First-principles data

At the DD-r²SCANH with spin-orbit coupling level, Rb₂S₂ (rubidium disulfide) (Immm, no. 71) shows a DD-r2SCANH minimum direct gap minus fundamental gap of 0.22 eV.
According to DD-r²SCANH with spin-orbit coupling, thallium calcium fluoride (TlCaF₃) (Pnma, no. 62) has a calculated E_g of 6.86 eV.
At the r²SCAN+rVV10 level, lanthanum mercury iodide (LaHg₂I₃) (Cmcm, no. 63) shows a maximum eigenvalue of the hole effective-mass tensor of 3.82 m_e, an energy separation between the highest and second-highest valence bands at the VBM k-point of 2.10 eV, a minimum energy separation to the next conduction band for states near the CBM of 0.04 eV, a closest approach in energy of the top valence band to the next lower band around the VBM of 2.01 eV, an energy separation between the CBM and the opposite-spin conduction band edge of 0.00 eV and a depth of the highest opposite-spin valence state below the valence band maximum of 0.00 eV.
According to the learned potential PET-MAD, at its own relaxed structure and not DFT's, CaZnSiH (P4/nmm) has a MLIP-relaxed volume of 15.76 Å3/atom, a MLFF-predicted E_form after MLFF relaxation of -0.368 eV/atom and a ΔE_MLIP vs. competing phases (all phases MLIP-relaxed) of 103 meV atom⁻¹.
According to PBE, from the optical spectrum, the Sc-Ni compound ScNi (Pm3̄m, no. 221) (wavelength: 800, thickness: 10) has a plasma frequency ω_p of the free electrons of 6.30 eV.
At the r²SCAN with spin-orbit coupling level, strontium bismuth telluride (SrBi₂Te₄) (R3̄m, no. 166) shows a signed inversion gap at the r2SCAN level (positive if normal, negative if inverted) of 0.01 eV.
At the HSE06+D3 level, ordered Hg₀.₅Zn₀.₅Cl₂ (P4̄2c, no. 112) shows a V/N of 26.2 Å3/atom.
At the r2SCAN meta-GGA level, Ca2HfTe4 (Cmmm) shows a net spin moment of 0.00 μB per atom.
According to r2SCAN meta-GGA, Nb2SiAs (P63/mmc) has a density ρ of 6.85 g/cm^3 and a Fermi-level density of states of 0.38 per eV per atom.
According to r2SCAN meta-GGA, magnesium platinum oxide (Mg₂PtO₄) (Imma, no. 74) has a density ρ of 6.60 g/cm^3, a ΔE vs. competing phases of 11 meV atom⁻¹ and an atomization energy per atom of 4.92 eV/atom.
At the r2SCAN meta-GGA level, Li2MgGeO4 (P2/c) shows a formation energy from the elements of -2.33 eV/atom.
According to r2SCAN meta-GGA, the Y-Ir compound YIr₂ (P6₃/mmc, no. 194) has a formation energy from the elements of -0.87 eV/atom. Experimentally, YIr2 (Fd-3m) has a formation enthalpy of -178 kJ/mol (give or take 0.029, by direct-synthesis calorimetry).
According to r2SCAN meta-GGA, ZnC₂ (zinc acetylide) (P3̄m1, no. 164) (wavelength: 633, thickness: 10) has a CIE 1976 a,b chroma of 17, a total solar absorptance of a smooth, flat surface of 50 %, a visible light transmittance of a film 10 nm thick of 50 %, a hyperbolic window width ΔE of 1.11 eV and a reflectance contrast between polarisations at 633 nm of 9 points.
At the r2SCAN meta-GGA level, LiLaW₂O₈ (lithium lanthanum tungstate) (P1, no. 1) shows a maximum zone-center phonon frequency without the nonanalytic correction of 935 cm-1, a wavenumber of the most intense Raman band in the 120–400 cm⁻¹ region of 329 cm-1, a Raman scattering efficiency of the strongest peak in the 120–400 cm⁻¹ range of 84.5 10⁻⁹ per cm and steradian, a Raman efficiency summed over all non-longitudinal modes between 120 and 400 cm⁻¹ of 369.4 10⁻⁹ per cm and steradian and a peak area of the strongest Raman mode in the 120–400 cm⁻¹ region normalized to the area of the entire spectrum of 8 %.
At the a learned potential, quasi-harmonic to first order, on a structure that the potential relaxed and DFT didn't level, the Ba-Au-Sn compound BaAu₄Sn₁₂ (Im3̄, no. 204) shows an average linear thermal expansion coefficient at 300 K (machine-learning potential) of 11.5 ppm/K, a mean α_L (ML potential, 300–1000 K) of 11.8 ppm/K, a MLIP-predicted mode-averaged Gruneisen parameter at T = 300 K of 1.62, a MLIP-predicted isochoric thermal pressure coefficient at 300 K of 2.55 MPa/K, an axial thermal expansivity along a at T = 300 K using a machine-learned force field of 11.5 ppm/K and a linear thermal expansion coefficient along the b axis at 300 K from a machine-learned potential of 11.5 ppm/K.
At the r²SCAN+rVV10 level, Cs₂GeI₃Cl (Imm2, no. 44) shows a V/N of 43.3 Å3/atom.
According to r2SCAN meta-GGA, Li₃NiNCl (Pmmm, no. 47) has a density ρ of 2.54 g/cm^3, an atomization energy per atom of 3.49 eV/atom and a Fermi-level density of states of 0.205 per eV per atom.
According to r²SCAN+rVV10, an upper bound, Ge₂P₂Se₆ (Pc, no. 7) has an energy gain from the polar distortion of 8.0 meV atom⁻¹ and a ferroelectric switching barrier of 43.8 meV atom⁻¹.
According to r²SCAN+rVV10, LiTe (Cmcm) has a V/N of 26.2 Å3/atom.
According to DFT (PBEsol), Ti₂SiC (P6₃/mmc, no. 194) has a formation energy from the elements of -0.88 eV/atom.
According to r²SCAN+rVV10, cubic potassium calcium chloride has a net spin moment of 0.00 μB per atom.
At the PET-OMat, quasi-harmonic to first order (on a structure that the potential relaxed and DFT didn't) level, strontium iridium silicide (SrIrSi₃) (I4mm, no. 107) shows an average linear thermal expansion coefficient at 300 K (machine-learning potential) of 9.0 ppm/K, a mean α_L (ML potential, 300–1000 K) of 9.7 ppm/K, a MLIP-predicted mode-averaged Gruneisen parameter at T = 300 K of 1.34, an axial thermal expansivity along a at T = 300 K using a machine-learned force field of 13.7 ppm/K, a linear thermal expansion coefficient along the b axis at 300 K from a machine-learned potential of 13.7 ppm/K and an α_c (300 K, MLIP) of -0.5 ppm/K.
According to r2SCAN meta-GGA, Lu5Pt3 (P63/mcm) has a formation energy from the elements of -1.11 eV/atom.
At the r2SCAN meta-GGA level, lithium zirconium nitride (LiZr₂N₃) (Cmcm, no. 63) shows a formation energy from the elements of -1.59 eV/atom.